First-principles data

O6Pb2RuZr [P4mm], at 7.5 GPa / DFT-LDA / magnetic moment 0.00 μB per atom
AlGaN2 [P3m1], -1.5% uniaxial strain along [1-100] / PBE0@PBE / calculated smallest direct gap 4.613 eV
ordered Sn0.25Si0.75O2 [Fmm2] / GGA-PBEsol / volume 20.1 Å³ per atom
zinc silicon nitride [R3m], +1.6% biaxial strain in the (0001) plane / PET-OMAD-S (machine-learned potential) / energy relative to the unstrained cell 6.204 meV/atom / mean in-plane stress, positive in tension 5.916 GPa
Al4SSeTe2 [P3m1], -3% biaxial strain in the (0001) plane / r2SCAN+D4 / calculated smallest direct gap 1.929 eV
hexagonal divanadium nitride / r2SCAN+rVV10 (remark: doubtful: it includes the strain energy of another functional's geometry) / formation energy -1.16 eV per atom; vs experimental value: formation enthalpy -264.5 kJ/mol (298 K)
GaN8Y7 [P-6m2] / PET-OMAD-S (machine-learned potential) / volume 16.2 Å³ per atom
BaN2Ru [R3m] / GGA-PBE (remark: doubtful: it includes the strain energy of another functional's geometry) / formation energy 0.34 eV per atom
ordered W0.5Mo0.5Se2 [P-6m2], +1.6% biaxial strain in the (0001) plane / rev-vdW-DF2 / volume 21.1 Å³ per atom
KNaBr3 [R-3c] / GGA-PBE / density of states within about 0.2 eV of the Fermi level 1.257 states/eV per atom
molybdenum diphosphide [P6_3/mmc] / PET-OMAD-S (machine-learned potential) / lowest optical phonon at the zone centre (negative if imaginary) 90.58 cm⁻¹
aluminum antimonide [Pmmn] / r²SCAN (remark: doubtful) / volume 23.5 Å³ per atom; vs experimental value: AlSb (F-43m): volume 28.86 Å³/atom (diffraction)